compound & space group & case & observed & theory & remark & result \\
\hline
WS2 & - & sheet, +1% uniaxial strain along a shortest lattice vector & - & GFN1-xTB (tight binding) & - & min. optical phonon freq. at Γ (imag. as negative) 305.4 cm-1 \\
CoNiAl & #8 & -1% (001) biaxial strain & - & GGA-PBE & - & cell length a 12.23 Å; lattice parameter b 2.756 Å; cell parameter along the c axis 4.109 Å; calculated density 6.941 g/cm3; average nearest-neighbor distance 2.418 Å; shortest Co nearest-neighbour distance 2.389 Å \\
rock-salt CaSe & #225 & - & - & PET-OMat-S (machine-learned potential) & - & mean atomic volume 26.6 Å³ per atom \\
ScAlB2N4 & #1 & P1 ordering, 67% unlike pairs & - & r²SCAN & doubtful: it includes the strain energy of another functional's geometry & relative energy vs. Pm ordering -294.0 meV per atom \\
YSc2N3 & #164 & - & - & r²SCAN & - & c13 89.94 GPa; c33 410.9 GPa; c44 145.5 GPa; VRH Poisson's ratio 0.198; polycrystalline longitudinal sound velocity 8.928 km/s; isotropic aggregate VS 5.480 km/s \\
Ba2ZrPbO6 & P4/mmm & -1.2% biaxial strain in the (001) plane & - & GGA-PBEsol & - & mean atomic volume 14.8 Å³ per atom \\
1T-SnSe2 & - & -3% (0001) biaxial strain & unstrained SnSe2 (P-3m1): volume = 25.73 Å³/atom (diffraction) & PBE+D3(BJ) & - & mean atomic volume 24.8 Å³ per atom \\
Ag2As2S3Te3 & #8 & - & - & MACE-MPA-0 (machine-learned potential) & without LO-TO splitting & highest phonon wavenumber at q = 0 (without LO–TO splitting) 336 cm-1 \\
ReSSe & #160 & - & - & rVV10 & - & mean atomic volume 19.5 Å³ per atom \\
GeO2 & #15 & - & GeO2 (P42/mnm): volume = 9.23 Å³/atom (diffraction) & GGA-PBEsol & - & mean atomic volume 15.7 Å³ per atom \\
t-ZrO2 & - & - & band gap = 5.8 eV (tetragonal) & PBE0 & - & calculated Eg 6.47 eV \\
CoAuIn2 & #65 & +3% (100) biaxial strain & - & r2SCAN+rVV10 & - & largest local spin magnetic moment μ_spin 1.798 μB \\
La2NiZnSb4 & P-4m2 & at 2 GPa & - & GGA-PBE & - & DOS within ~0.2 eV of EF 0.334 states/eV per atom \\
InGaSe2 & #187 & - & - & PBE+D3(BJ) & - & cell length a 3.896 Å; cell parameter along the c axis 16.39 Å; calculated density 5.280 g/cm3; average nearest-neighbor distance 2.557 Å \\
MgCd2Zn2S5 & #160 & - & - & PBE+D3(BJ) & - & mean atomic volume 22.4 Å³ per atom \\
ZrSi2O6 & #21 & ε_[100] = +2%, uniaxial & - & HSE06@PBE & - & calculated minimum direct energy gap 6.943 eV \\
Ca3Ni2O6 & #167 & - & - & PBE+U & - & total magnetic moment per atom 0.18 μB per atom \\
PdCuSn2 & #58 & in the AuCuSn2 lattice & - & GGA-PBEsol & - & DOS within ~0.2 eV of EF 0.440 states/eV per atom \\
Mo3Ru3P2 & Pm & - & - & LDA & - & formation energy from the elements -0.18 eV per atom \\
MnAl2O4 spinel & Fd-3m & -0.8% biaxial strain in the (001) plane & - & r²SCAN & - & mean atomic volume 9.7 Å³ per atom \\
Al3B5N8 & P3m1 & at 2 GPa & - & PBE+D3(BJ) & - & DOS within ~0.4 eV of EF 0.176 states/eV per atom \\
Ac2ZnGe & #225 & in the Ac2ZnSn lattice & - & LAK & - & DOS within ~0.2 eV of EF 0.787 states/eV per atom; mean carrier speed at the Fermi energy 4.526 10⁵ m/s \\
Ti2CS & #194 & - & - & GGA-PBEsol & doubtful & DOS within ~0.2 eV of EF 0.255 states/eV per atom \\
Ba2HfTaO6 & #123 & ε_[001] = -2.4%, uniaxial & - & GGA-PBE & - & E_strained − E_unstrained 8.614 meV per atom; applied uniaxial stress (σ > 0 for tension) -8.107 GPa \\